r2SCAN+U predicts that MgCdFeO4 (C2/c) has a largest atomic magnetic moment of 3.32 Bohr magnetons, a net magnetization of 0.00 T and an E(lowest non-FM order) − E(FM) of -31 meV per magnetic atom.
DFT (r2SCAN) predicts that Co5Se4 (P4mm) has a net magnetic moment μ of 0.00 μB/atom.
In the lab, RaF2 (Fm-3m) shows a volume of 21.52 Å³/atom (diffraction). DFT (r2SCAN) predicts that RaF2 (Fm-3m) has an average volume per atom of 21.8 Å³/atom.
Experimentally, BiOI (P4/nmm) has a volume of 24.34 Å³/atom (295 K, diffraction). HSE06+D3 gives matlockite-type BiOI an average volume per atom of 23.2 Å³/atom.
DFT (r2SCAN) predicts that ZrIrBe (Pnma) has a ρ_calc of 10.92 g/cm³, an energy relative to competing phases of 48 meV per atom, a cohesive energy (E_coh) of 6.33 eV per atom and a density of states at the Fermi energy of 0.59 per eV per atom.
DFT (r2SCAN) gives K(AsF6)Kr2 (Fm-3m) a ρ_calc of 3.34 g/cm³, an energy relative to competing phases of 44 meV per atom and a cohesive energy (E_coh) of 2.98 eV per atom.
DFT (r2SCAN) gives Li2OsO4 (P-421m) an average volume per atom of 9.2 Å³/atom.
DFT (r2SCAN) gives TcMn6Ir6 (Pmmm) a ρ_calc of 14.60 g/cm³, an energy relative to competing phases of 68 meV per atom, a cohesive energy (E_coh) of 5.63 eV per atom and a density of states at the Fermi energy of 0.66 per eV per atom.
DFT (r2SCAN) predicts that K2FeO4 (Pnma) has a largest atomic magnetic moment of 1.28 Bohr magnetons, a net magnetization of 0.00 T and an E(lowest non-FM order) − E(FM) of -2 meV per magnetic atom.
DFT-PBE gives huntite-type ErFe3(BO3)4 (R32) (remark: 4f levels left out) a theoretical energy band gap of 1.02 eV.
DFT (r2SCAN) predicts that GdN3Se (Pm-3m) has a G of 124 GPa and an E of 297 GPa.
In the lab, RbI (rock salt, Fm-3m) shows a density of 3.551 g/cm³ (single crystal, 295 K, X-ray). In the lab, RbI (rocksalt, Fm-3m) shows a band gap of 6.1 eV. hybrid DFT (HSE06) gives CsCl-type RbI a theoretical smallest valence-to-conduction band separation at the same k-point of 4.62 eV, a ρ_calc of 3.96 g/cm³ and an energy relative to competing phases of 47 meV per atom.
When CuAlCl4 (P-42c) is measured, the optical gap is 4.3 eV (powder, diffuse reflectance edge). r2SCAN+rVV10 predicts that α-CuAlCl4 has a theoretical smallest valence-to-conduction band separation at the same k-point of 3.24 eV.
DFT (r2SCAN) gives Ac2C2Te (C2/m) an average volume per atom of 26.3 Å³/atom.
DFT-PBE gives LiMg2Ni3 (R-3m) a net magnetic moment μ of 0.00 μB/atom.
DFT (r2SCAN) predicts that RbICl2 (R-3m) has a ρ_calc of 3.48 g/cm³, an energy relative to competing phases of 24 meV per atom and a cohesive energy (E_coh) of 2.40 eV per atom.
r2SCAN+rVV10 gives RbSm(CO3)2 (C2/c) an average volume per atom of 13.8 Å³/atom.
DFT (r2SCAN) predicts that CdTc2O4 (Fd-3m) has a net magnetic moment μ of 0.57 μB/atom.
hybrid DFT (HSE06) gives Ti2N2S (P-3m1) a theoretical energy band gap of 0.29 eV.
DFT (r2SCAN) predicts that Ba5(O2)4(OH)2 (P1) has an average volume per atom of 15.7 Å³/atom.
PBE+U predicts that MnSnF4 (I41md) has a largest atomic magnetic moment of 4.29 Bohr magnetons, a net magnetization of 0.00 T and an E(lowest non-FM order) − E(FM) of -6 meV per magnetic atom.
DFT (r2SCAN) predicts that Na4CuO2I2 (Ibam) has a largest atomic magnetic moment of 0.60 Bohr magnetons, a net magnetization of 0.00 T and an E(lowest non-FM order) − E(FM) of -14.1 meV per magnetic atom.
DFT (r2SCAN) predicts that Cs2PtTe2 (Immm) has an average volume per atom of 38.8 Å³/atom.
DFT (r2SCAN) gives RbMgMnSb2 (P4222) a net magnetic moment μ of 0.80 μB/atom.
DFT (r2SCAN) gives Sr2NiNbO6 (I4/m) a ρ_calc of 5.86 g/cm³, an energy relative to competing phases of 3 meV per atom, a cohesive energy (E_coh) of 5.86 eV per atom and a density of states at the Fermi energy of 0.10 per eV per atom.
r2SCAN+U predicts that Fe2SiO5 (I41/amd) has a maximum altermagnetic splitting ΔE_max of 0.55 eV and a stabilization energy of the best altermagnetic state over the best non-altermagnetic state of 14.6 meV per magnetic atom.
DFT-PBE predicts that Bi2O3 (Fd-3m) has a net magnetic moment μ of 0.00 μB/atom.
DFT (r2SCAN) gives Nb2Co4InGa (R-3m) an energy of antiparallel relative to parallel spins with identical cell and atomic positions of 107.3 meV per magnetic atom, a shift in FM stabilisation energy relative to antiparallel order for each 1% of volume expansion of -3.48 meV per magnetic atom, a relative volume excess of the ferromagnetic state over the antiparallel spin state of -1.06 % and a local moment size ratio m_FM/m_AFM of 0.91.
DFT-PBE predicts that WC-type MoN (P-6m2) has a net magnetic moment μ of 0.00 μB/atom.
DFT-PBE gives MgRh7H2 (Fm-3m) an average volume per atom of 11.9 Å³/atom.
DFT (r2SCAN) predicts that Mn2CoGe2 (I4/mmm) has a largest atomic magnetic moment of 3.33 Bohr magnetons, a net magnetization of 0.00 T, an absolute spin polarisation at the Fermi level of 0.0 % and an E(lowest non-FM order) − E(FM) of -70 meV per magnetic atom.
DFT (r2SCAN) predicts that Sr2AsF (Cmcm) has a ρ_calc of 4.31 g/cm³, an energy relative to competing phases of -3 meV per atom and a cohesive energy (E_coh) of 4.27 eV per atom.